Calculated properties

LaInO₃ (lanthanum indium oxide) (P6₃/mmc) by PET-OMat-S (machine-learned potential) => volume per atom 16.1 Å³ per atom; vs observed: LaInO3 (Pnma): volume = 13.97 Å³/atom (295 K, diffraction)
MgZn₂S₂Se (Imm2) by DFT (PBEsol) => volume per atom 21.3 Å³ per atom
SrAl2Te4 (I422) by DFT (PBEsol) => volume per atom 32.0 Å³ per atom
TiAu₄Ag intermetallic (C2/m) by DFT (PBEsol) => volume per atom 16.7 Å³ per atom
Ga₄Al₂AsSb₅ (P3m1) by SevenNet-0 (machine-learned potential) => volume per atom 29.1 Å³ per atom
C₅H₃ClN₂O₂ (P1), at 6 GPa by r²SCAN+rVV10 => volume per atom 9.1 Å³ per atom; vs observed: C5H3ClN2O2 (P1) at ambient pressure: volume = 11.50 Å³/atom (100 K, diffraction)
MgNiCuZn (F-43m), at 7.5 GPa by DFT (PBEsol) => volume per atom 12.2 Å³ per atom
Mg5Zn (P-62m) by r2SCAN meta-GGA => volume per atom 20.7 Å³ per atom
TiAgCuSn intermetallic (F-43m) by DFT (PBEsol) => volume per atom 16.4 Å³ per atom
rock salt CdS (Fm-3m) by r²SCAN+SOC => volume per atom 20.3 Å³ per atom; vs observed: CdS (F-43m): volume = 24.81 Å³/atom (diffraction)
Li₂AgZn intermetallic (P4/mmm), at 6 GPa by DFT (PBEsol) => volume per atom 13.3 Å³ per atom
HfPtAg₂ intermetallic (I4/mmm) by DFT (PBEsol) => volume per atom 16.9 Å³ per atom
Al₅N₂Sb₃ (Imm2) by PET-OMat-S (machine-learned potential) => volume per atom 20.0 Å³ per atom
Ti₆CoCuRh₄ intermetallic (I4/mmm) by HISS (remark: doubtful) => volume per atom 14.7 Å³ per atom
Sr₂Ag₂AsPO₈ (Amm2) by r2SCAN meta-GGA => volume per atom 14.6 Å³ per atom
CaIn₃ intermetallic (Pm-3m) by DFT-LDA => volume per atom 24.0 Å³ per atom
KMgPCl₆ (P312), +1.2% (10-10) biaxial strain by DFT-LDA => volume per atom 25.6 Å³ per atom
HfSiSe₄ (I4₁/amd) by r²SCAN+D3(BJ) => volume per atom 24.2 Å³ per atom
Pb6CdSe7 (I4/mmm), +1% biaxial strain in the (110) plane by DFT (PBEsol) => volume per atom 28.1 Å³ per atom
Ra₂YMoO₆ (radium yttrium molybdenum oxide) (Fm-3m) by PET-MAD-S 1.6 (machine-learned potential) => volume per atom 15.4 Å³ per atom
NiSnSb (Pmn21) by DFT (PBEsol) => volume per atom 20.3 Å³ per atom
Hf₂SnO₆ (hafnium tin oxide) (P-31m) by DFT (PBEsol) => volume per atom 12.1 Å³ per atom
LiI (lithium iodide) (P6₃/mmc) by DFT (PBEsol) => volume per atom 30.7 Å³ per atom; vs observed: LiI (Fm-3m): volume = 27.00 Å³/atom (diffraction)
ZrAuCu4 (P6/mmm) by r²SCAN+SOC => volume per atom 14.5 Å³ per atom
InAl₂B₂N₅ (Imm2), uniaxially strained by +1.5% along [001] by HSE06 hybrid DFT => volume per atom 9.2 Å³ per atom
Ir₄PdPt₃ intermetallic (I4/mmm) by PET-OMat-S (machine-learned potential) => volume per atom 15.0 Å³ per atom
CuAl₂ intermetallic (P2₁/m) by mBEEF => volume per atom 14.1 Å³ per atom; vs observed: CuAl2 (I4/mcm): volume = 14.96 Å³/atom (diffraction)
Zn₂Cu intermetallic (P4/nmm) by HISS => volume per atom 13.6 Å³ per atom
FrRbCuAgTe₂ (C2/m) by PET-MAD-S 1.6 (machine-learned potential) => volume per atom 35.0 Å³ per atom
LiO (lithium oxide) (P4₂/mnm), at 6 GPa by MACE-MPA-0 (machine-learned potential) => volume per atom 9.3 Å³ per atom; vs observed: LiO (P63/mmc) at ambient pressure: volume = 8.47 Å³/atom (diffraction)
HfZr3Al4 (Cm) by SG4 => volume per atom 19.1 Å³ per atom
BaFe₂C₂ (barium iron carbide) (I4/mmm), +1.5% (001) biaxial strain by r2SCAN meta-GGA => volume per atom 14.1 Å³ per atom